Computed values

We ran vdW-DF-cx on Pb3O2Se (I4/mmm) and found that its volume is 22.2 Å³ per atom.
When ordered CuMnAs0.5Sb0.5 (P4mm) (uniaxial strain ∥ [001]: -2.4%) is calculated with MACE-MPA-0 (machine-learned potential) (remark: not the ground state), the volume is 16.0 Å³ per atom.
We ran PW91 on ordered In0.75Ga0.25P (Pmmm) (pressure: 1.5 GPa) and found that its volume is 21.0 Å³ per atom.
We ran DFT (PBE) on ordered Ga0.5Al0.5As0.5Sb0.5 (R3m) and found that its volume is 27.1 Å³ per atom.
When CrN (I4/mmm) (at 10 GPa) is calculated with DFT (PBEsol), the volume is 8.2 Å³ per atom. In the lab, CrN (Fm-3m) at ambient pressure shows a volume of 8.92 Å³/atom (diffraction).
When CuZn2ScSe4 (I-42m) ((001) in-plane biaxial strain of -1%) is calculated with PET-OMAD-S (machine-learned potential), the volume is 22.9 Å³ per atom.
We ran PET-OMAD-S (machine-learned potential) on ordered TlCl0.5Br0.5 (Imma) and found that its volume is 33.5 Å³ per atom.
When Bi8Se3S (P3m1) is calculated with r2SCAN+D3(BJ), the volume is 30.5 Å³ per atom.
We ran DFT (r2SCAN) on Pb4SnSe5 (I4/mmm) ((001) in-plane biaxial strain of +1.6%) and found that its volume is 29.9 Å³ per atom.
We ran DFT (PBEsol) on Cs2InAuBr6 (Fm-3m) and found that its volume is 32.5 Å³ per atom.
We ran DFT (PBEsol) on MgCdScGa3O8 (R3m) and found that its volume is 11.4 Å³ per atom.
We ran MACE-MPA-0 (machine-learned potential) on ScCu4In3O8 (C2/m) ((001) in-plane biaxial strain of -0.8%) and found that its volume is 14.0 Å³ per atom.
We ran DFT (PBEsol) on InSc3O6 (R3) ((0001) in-plane biaxial strain of -2%) and found that its volume is 11.7 Å³ per atom.
When ordered Ta0.125Nb0.875C (P2/m) ((001) in-plane biaxial strain of -1%) is calculated with DFT (PBEsol), the volume is 10.9 Å³ per atom.
We ran PET-OMat-S (machine-learned potential) on cubic Mn3Ga (Fm-3m) (remark: not the ground state) and found that its volume is 12.1 Å³ per atom.
When CePd2Si2 (I4/mmm) ((001) in-plane biaxial strain of -0.8%) is calculated with DFT (PBEsol), the volume is 16.9 Å³ per atom.